Simulation summary

monoclinic CuZn(OH)$_3$Cl (space group P2$_1$/m)
functional: r²SCAN+U+rVV10
mean atomic volume: 10.8 A^3/atom

tetragonal HfNbMn$_2$ (space group I4/mmm)
functional: r2SCAN
mean atomic volume: 17.0 A^3/atom

Li2PHSe4 (space group Pmn21)
functional: r2SCAN
mean atomic volume: 23.7 A^3/atom

hexagonal LaMgTl (space group P-62m)
functional: r2SCAN
mean atomic volume: 28.6 A^3/atom
measured: volume = 28.07 Å³/atom (diffraction)